Calculated properties

* MoReS3Se in P3m1: LDA net moment 0.03 μB/atom
* ZrSiGe2 in P3m1: PBE density 4.317 g/cm³, mean distance to the nearest neighbour 2.491 Å, lattice constant a 4.035 Å, lattice constant c 7.217 Å, mean distance from the Zr site to its 4 nearest neighbours 2.664 Å
* ZnSiN2 in R3m, -3% biaxial strain in the (0001) plane: PBE volume 10.3 Å³/atom
* Y6Fe16Al7 in Fm-3m: PBE volume 15.8 Å³/atom
* AlNiLi2O4 in C2/m, +0.75% (001) biaxial strain: PBEsol volume 8.2 Å³/atom
* KGe3P3 in Pmc21: PBE volume 26.5 Å³/atom
* Zn2FeBiO6 in Cmc21: PBE+U net moment 0.48 μB/atom
* NbMoS2Se2 in P3m1: r2SCAN+rVV10 density of states within about 0.2 eV of the Fermi level 0.446 states/eV per atom
* InAl3P4 in P-43m, uniaxial strain ε = +0.5% along [001]: PBE+D3(BJ) energy relative to the unstrained cell 0.131 meV/atom, uniaxial stress, positive in tension 0.383 GPa
* rutile niobium dioxide: SevenNet-l3i5 (machine-learned potential) volume 12.2 Å³/atom; vs experiment: NbO2 (I41/a): volume = 11.72 Å³/atom (diffraction)
* tungsten(VI) oxide in R-3c: PBE (remark: doubtful) mean distance to the nearest neighbour 1.917 Å, lattice constant c 13.29 Å, mean distance from the W site to its 6 nearest neighbours 1.917 Å
* ScInN2 in P4/mmm: SevenNet-l3i5 (machine-learned potential) lowest optical phonon at the zone centre (negative if imaginary) 147.8 cm⁻¹